Simulation summary

Q: What does r²SCAN give for intermetallic PdAuAgBi (R-3m, no. 166) (at 20 GPa)?
A: The V/N is 17 Å³ per atom.

Task: estimate the r²SCAN+rVV10 result for PtPd2Ni3Si3 (Amm2) (+2.25% shear strain between [010] and [001]).
Answer: calculated E_gap 0.0 eV

Task: estimate the rev-vdW-DF2 result for PbSiCSn (R3m, no. 160).
Answer: V/N 20 Å³ per atom

Task: estimate the RPBE result for HfGeO4 (P-4m2, no. 115).
Answer: calculated E_gap 0.9 eV

Task: estimate the GGA-PBE result for L12 FePd3.
Answer: K_0 169 GPa
When it is measured, the bulk modulus is 183 GPa (atomically ordered cubic (Cu3Au type), high-pressure powder neutron diffraction).

Task: estimate the PBE0@PBE result for Zn2SSe (P63mc).
Answer: calculated E_gap 3.1 eV

Task: estimate the r²SCAN result for Si3C2Ge (Cm, no. 8) (+0.75% biaxial strain in the (001) plane).
Answer: electronic DOS in a window of about ±0.4 eV centered on the Fermi energy 0.105 states/eV per atom, strain energy E_s 0.957 meV/atom and direction-averaged in-plane stress σ_ip (positive for tension) 1.679 GPa

Task: estimate the GGA-PBEsol result for PbC3 (lead carbide) (P-4m2, no. 115).
Answer: electronic DOS in a window of about ±0.2 eV centered on the Fermi energy 0.367 states/eV per atom and mean carrier speed at the Fermi energy 6.649 10⁵ m/s

Q: What does HSE06@PBE give for GaAlN2 (gallium aluminum nitride) (Cm, no. 8) (-2% biaxial strain in the (010) plane)?
A: The calculated minimum direct band gap is 4.199 eV.

Q: What does r²SCAN+rVV10 give for Mg3ZnO4 (magnesium zinc oxide) (R-3m, no. 166)?
A: The K_0 is 176 GPa.

Q: What does SevenNet-0 (machine-learned potential) give for intermetallic RuNiCuAl (P4mm, no. 99) (-1% uniaxial strain along [001]) (remark: doubtful: it relaxed to a cell whose proportions differ from the given one's by over 8%)?
A: The V/N is 13 Å³ per atom.

Task: estimate the PET-OMat-S (machine-learned potential) result for AuCdSn2 (P-3m1) (-3% biaxial strain in the (10-10) plane).
Answer: strain energy E_s 8.634 meV/atom and direction-averaged in-plane stress σ_ip (positive for tension) -1.873 GPa

Q: What does SevenNet-l3i5 (machine-learned potential) give for intermetallic W3Mo (P2/m, no. 10) (+0.75% uniaxial strain along [100])?
A: The strain energy E_s is 0.624 meV/atom and the applied uniaxial stress (σ > 0 for tension) is 1.640 GPa.

Q: What does GGA-PBE give for FeCo2NiB2 (iron cobalt nickel boride) (Cm, no. 8) (-1% biaxial strain in the (001) plane)?
A: The lattice parameter a is 6.958 angstrom, the unit cell dimension b is 4.170 angstrom, the c is 5.025 angstrom, the density is 8.034 g/cc, the average distance from each atom to its closest neighbor is 2.111 angstrom and the minimum first-shell coordination distance d_min of Ni is 2.111 angstrom.

Q: What does GGA-PBE give for GaInP2 (gallium indium phosphide) (C2/m, no. 12)?
A: The electronic DOS in a window of about ±0.2 eV centered on the Fermi energy is 0.566 states/eV per atom and the mean carrier speed at the Fermi energy is 6.529 10⁵ m/s.

Task: estimate the SevenNet-l3i5 (machine-learned potential) result for LaPd2Ge2 (lanthanum palladium germanide) (I4/mmm, no. 139) (-4.5% uniaxial strain along [001], other dimensions held).
Answer: strain energy E_s 18.69 meV/atom and applied uniaxial stress (σ > 0 for tension) -7.103 GPa

Task: estimate the TPSS result for Ta3SbO10 (Pm, no. 6).
Answer: calculated minimum direct band gap 2.428 eV

Task: estimate the GGA-PBE result for SnO2 (tin oxide) (P3_221, no. 154).
Answer: E_f -1.2 eV per atom
Experimentally, SnO2 (tetragonal, P42/mnm) has a formation enthalpy of -580.7 kJ/mol (298 K).

Q: What does GGA-PBEsol give for Zn2Hg2S3Se (P3m1, no. 156)?
A: The C44 is 18.83 GPa, the Voigt-Reuss-Hill Poisson ratio ν_VRH is 0.349, the speed of sound (longitudinal, polycrystalline) is 3.762 km s⁻¹, the aggregate shear-wave velocity V_S is 1.810 km s⁻¹ and the θ_D from the mean sound velocity is 213.0 K.

Task: estimate the revTPSS result for Sc3AlN4 (scandium aluminum nitride) (C2/m, no. 12).
Answer: calculated E_gap 0.3 eV

Task: estimate the rigid-ion Morse (force field) result for ScAlO3 (scandium aluminum oxide) (R32, no. 155) (+1% uniaxial strain along [0001]).
Answer: strain energy E_s 0.918 meV/atom and applied uniaxial stress (σ > 0 for tension) 2.918 GPa

Q: What does TPSS give for InPS4 (I-4, no. 82)?
A: The V/N is 26 Å³ per atom.
In experiments on it, the volume is 23.87 Å³/atom (diffraction).

Task: estimate the r²SCAN+D3(BJ) result for γ-GaSe (R3m) (+2.4% biaxial strain in the (0001) plane).
Answer: V/N 25 Å³ per atom
Experiment gives unstrained GaSe (P63/mmc) a volume of 24.24 Å³/atom (diffraction).

Q: What does GGA-PBE give for Ba6GeN2Te (P-6m2, no. 187) (-1% biaxial strain in the (0001) plane)?
A: The lattice parameter a is 7.547 angstrom, the c is 6.746 angstrom, the density is 5.251 g/cc, the average distance from each atom to its closest neighbor is 2.911 angstrom, the minimum first-shell coordination distance d_min of N is 2.689 angstrom and the distance from nitrogen to the furthest atom in its first coordination sphere is 2.704 angstrom.